{"compound": "Ga5Al3As6Sb2", "space_group": "Pm", "system": "Se substituting for Sb (next to 1 Al and 3 Ga), 1 in 4", "method": "r²SCAN", "calculated widest gap near the Fermi level [eV]": 0.884, "calculated gap between filled and empty levels [eV]": 0.000}
{"compound": "Ti2Si3C5", "space_group": "Imm2", "method": "HSE06", "calculated widest gap near the Fermi level [eV]": 1.589, "calculated gap between filled and empty levels [eV]": 1.589}
{"compound": "BeZnTe2", "space_group": "Cm", "method": "HSE06", "calculated widest gap near the Fermi level [eV]": 2.777, "calculated gap between filled and empty levels [eV]": 2.777}
{"compound": "Sr2OsH6", "space_group": "Fm-3m", "system": "Na dopant on a Sr site, 1/8 substitution", "method": "SOGGA", "calculated widest gap near the Fermi level [eV]": 2.383, "calculated gap between filled and empty levels [eV]": 0.000}
{"compound": "InGa2AlP4", "space_group": "Pmm2", "system": "Pb substituting for In, 1 in 4", "method": "PBEsol", "calculated widest gap near the Fermi level [eV]": 0.552, "calculated gap between filled and empty levels [eV]": 0.000}
{"compound": "MnN4H8Cl2", "space_group": "C2/m", "system": "neutral Mn-on-Cl antisite, 30-site supercell", "method": "optB86b-vdW+U", "calculated widest gap near the Fermi level [eV]": 1.284, "calculated gap between filled and empty levels [eV]": 0.334}
{"compound": "SiO2", "space_group": "C2", "system": "V substituting for Si (site 4 of 4), 12.5% V", "method": "HSE06", "remark": "doubtful", "calculated widest gap near the Fermi level [eV]": 2.933, "experimental value": "undoped SiO2 (amorphous): band gap = 8.9 eV (approximate)"}
{"compound": "CsBr3", "space_group": "Pnma", "system": "Se dopant on a Br site (4-fold site), 1/24 substitution", "method": "HSE06", "calculated widest gap near the Fermi level [eV]": 1.880, "calculated gap between filled and empty levels [eV]": 1.880, "net spin moment of the cell [μB]": 1, "largest spin moment on one atom [μB]": 0.434}
{"compound": "MgO", "space_group": "Ibam", "method": "HSE06", "calculated widest gap near the Fermi level [eV]": 4.822, "calculated gap between filled and empty levels [eV]": 4.822, "experimental value": "MgO (phase not stated): band gap = 7.8 eV (bulk value, approximate)"}
{"compound": "Ni2SiO4", "space_group": "Fd-3m", "method": "DSH", "calculated widest gap near the Fermi level [eV]": 5.896, "calculated gap between filled and empty levels [eV]": 5.896, "largest spin moment on one atom [μB]": 1.831, "experimental value": "Ni2SiO4 (Pnma): ordered moment = 2.08 μB (for Ni, the larger of two sites' moments, at 2 K, by neutron diffraction, on a powder)"}
{"compound": "Al3PO7", "space_group": "R3m", "method": "r2SCANh", "calculated widest gap near the Fermi level [eV]": 7.229, "calculated gap between filled and empty levels [eV]": 7.229}
{"compound": "K2NaInSb2", "space_group": "Cmce", "method": "HSE06", "calculated widest gap near the Fermi level [eV]": 1.222, "calculated gap between filled and empty levels [eV]": 1.222}
{"compound": "Ga5AlN6", "space_group": "Pmm2", "system": "neutral Al vacancy, 48-site supercell", "method": "r²SCAN", "calculated widest gap near the Fermi level [eV]": 1.179, "calculated gap between filled and empty levels [eV]": 0.661}
{"compound": "Sb2SSeTe", "system": "Pb dopant on a Sb site (site 4 of 6) in a sheet, 1/18 substitution", "method": "HSE06", "remark": "doubtful: the cells may differ in a second way, such as a distortion that only some of them made, so their differences needn't come from the stated change", "calculated widest gap near the Fermi level [eV]": 1.112}
{"compound": "SrPS3", "space_group": "P21/c", "system": "Sn substituting for P, 25% Sn", "method": "r²SCAN", "calculated widest gap near the Fermi level [eV]": 2.477, "calculated gap between filled and empty levels [eV]": 0.352}
{"compound": "YAgTe2O8", "space_group": "I-4", "system": "Se substituting for Te (site 1 of 2), 1 in 8", "method": "DD-r2SCANH", "calculated widest gap near the Fermi level [eV]": 2.934, "calculated gap between filled and empty levels [eV]": 2.934}
{"compound": "Ca2LaRuO6", "space_group": "R-3", "method": "HSE06", "calculated widest gap near the Fermi level [eV]": 2.415, "calculated gap between filled and empty levels [eV]": 2.415, "largest spin moment on one atom [μB]": 2.220}
{"compound": "HZn2BO4", "space_group": "P21", "method": "HSEsol", "calculated widest gap near the Fermi level [eV]": 4.795, "calculated gap between filled and empty levels [eV]": 4.795, "experimental value": "band gap = 5.33 eV (powder, 295 K, diffuse reflectance)"}
{"compound": "Mg2Cd3HgS6", "space_group": "Cm", "system": "neutral Hg-on-Mg antisite (site 2 of 2), 36-site supercell", "method": "HSE06", "calculated widest gap near the Fermi level [eV]": 2.168, "calculated gap between filled and empty levels [eV]": 2.168}
{"compound": "Ca2FePbO6", "space_group": "P2_1/c", "system": "Na dopant on a Ca site, 1/8 substitution", "method": "HSE06", "remark": "not the ground state", "calculated widest gap near the Fermi level [eV]": 1.358, "calculated gap between filled and empty levels [eV]": 1.358, "net spin moment of the cell [μB]": 15, "largest spin moment on one atom [μB]": 3.424}
{"compound": "BaSO4", "space_group": "Pnma", "system": "neutral Ba vacancy, 48-atom cell", "method": "HSE06", "calculated widest gap near the Fermi level [eV]": 7.417, "calculated gap between filled and empty levels [eV]": 0.200, "net spin moment of the cell [μB]": 2, "largest spin moment on one atom [μB]": 0.254}
{"compound": "BaSrZnAs2", "space_group": "Cmc21", "system": "neutral Sr-on-Ba antisite, 30-atom cell", "method": "vdW-DF-C09", "calculated widest gap near the Fermi level [eV]": 0.415, "calculated gap between filled and empty levels [eV]": 0.415}
{"compound": "Ba2HgPSb", "space_group": "P-1", "system": "neutral O in an interstitial position, 30-site supercell", "method": "GW (G0W0@PBEsol)", "calculated widest gap near the Fermi level [eV]": 0.655, "calculated gap between filled and empty levels [eV]": 0.655}
{"compound": "Ca2AsH", "space_group": "Cmcm", "system": "Bi substituting for Ca (12-fold site), 1 in 16", "method": "MS0", "calculated widest gap near the Fermi level [eV]": 1.251, "calculated gap between filled and empty levels [eV]": 0.000}
{"compound": "Al2B3N5", "space_group": "I-4m2", "system": "Ga substituting for B (site 2 of 2), 6.67% Ga", "method": "PBE0", "calculated widest gap near the Fermi level [eV]": 4.573, "calculated gap between filled and empty levels [eV]": 4.573}
{"compound": "HfFe4Ge6", "space_group": "I-42m", "method": "HSE06", "calculated widest gap near the Fermi level [eV]": 0.754, "calculated gap between filled and empty levels [eV]": 0.754}
{"compound": "Li5ReO6", "space_group": "C2/m", "system": "Cd substituting for Li (site 1 of 3), 1 in 20", "method": "PBEsol", "calculated widest gap near the Fermi level [eV]": 1.776, "calculated gap between filled and empty levels [eV]": 0.000}
{"compound": "ordered Ga0.625Al0.375As0.125Sb0.875", "space_group": "Pmm2", "system": "neutral Ga vacancy (site 2 of 3), 32-site supercell", "method": "HSE06", "calculated widest gap near the Fermi level [eV]": 0.582, "calculated gap between filled and empty levels [eV]": 0.000}
{"compound": "2H-WTe2", "space_group": "P63/mmc", "method": "GW (G0W0@HSE06)", "calculated widest gap near the Fermi level [eV]": 1.204, "calculated gap between filled and empty levels [eV]": 1.204, "experimental value": "WTe2 (1T' monolayer, Pmn21): band gap = 0.06 eV (monolayer, film, doped, ARPES)"}
{"compound": "chalcopyrite MgSiP2", "space_group": "I-42d", "system": "Cu substituting for Mg, 1 in 16", "method": "HSE03", "calculated widest gap near the Fermi level [eV]": 1.074, "net spin moment of the cell [μB]": 1, "largest spin moment on one atom [μB]": 0.266, "experimental value": "undoped MgSiP2 (chalcopyrite, I-42d): band gap = 2.03 eV"}
{"compound": "ilmenite-type ZnSnO3", "space_group": "R-3", "system": "Cd dopant on a Sn site, 25% Cd substitution", "method": "PBEsol+D3(BJ)+U", "calculated widest gap near the Fermi level [eV]": 1.335, "calculated gap between filled and empty levels [eV]": 0.243, "experimental value": "undoped ZnSnO3 (R-3): band gap = 3.7 eV (powder, optical absorption)"}
{"compound": "Ba3NiSb2O9", "space_group": "P-3m1", "system": "Hf dopant on a Sb site, 1/4 substitution", "method": "HSE06", "calculated widest gap near the Fermi level [eV]": 1.909, "calculated gap between filled and empty levels [eV]": 0.000, "net spin moment of the cell [μB]": 3, "largest spin moment on one atom [μB]": 1.727}